formula  symmetry  system  method  average volume per atom [A^3/atom]  experiment
K₃VSe₄  I4̄3m, cubic  -  HSE06  32.0  -
Zr₄NiCu  P4/mmm, tetragonal  -  OFR2  18.5  -
Pb2SnSTeSe  C2  -  HSE06  29.8  -
rhombohedral lanthanum aluminate  R3̄c, rhombohedral  +0.8% [0001] uniaxial strain  PET-OMAD-S (machine-learned potential)  11.0  unstrained LaAlO3 (R-3c): volume = 10.85 Å³/atom (diffraction)
BaTe  Pm-3m  -0.5% biaxial strain in the (001) plane  GGA-PBEsol  35.9  unstrained BaTe (Fm-3m): volume = 42.62 Å³/atom (diffraction)
wurtzite zinc telluride  -  biaxially strained by +2.4% in the (0001) plane  GGA-PBEsol  28.9  unstrained ZnTe (P63mc): volume = 27.59 Å³/atom (diffraction)
BaMgBiF  P4/nmm, tetragonal  biaxially strained by -1% in the (001) plane  PET-MAD-S 1.6 (machine-learned potential)  26.7  -
Ca₂HgF₆  Immm, orthorhombic  biaxially strained by -1.2% in the (001) plane  GGA-PBEsol  13.5  -
Pt5Au  P4/mmm  -  EAM (force field)  16.0  -
NbW3RuC5  P3m1  -  r²SCAN  10.5  -
ordered CdS₀.₅Se₀.₅  I4₁/amd, tetragonal  biaxially strained by +1.5% in the (001) plane  TM  21.7  -
KTlGeCl₆  F4̄3m, cubic  -  r2SCANh  26.0  -
PtSn₂Se₆  R3̄, rhombohedral  -  HSE06+D3(BJ)  23.0  -
ordered Al₁.₇₅In₀.₂₅O₃  Pm, monoclinic  -  GGA-PBEsol  11.5  -
HfNAt  Pmmn, orthorhombic  -  HSE06+D3(BJ)  23.8  -
shcherbinaite (vanadium pentoxide)  -  -  HSE06+D3(BJ)  12.5  volume = 12.91 Å³/atom (diffraction)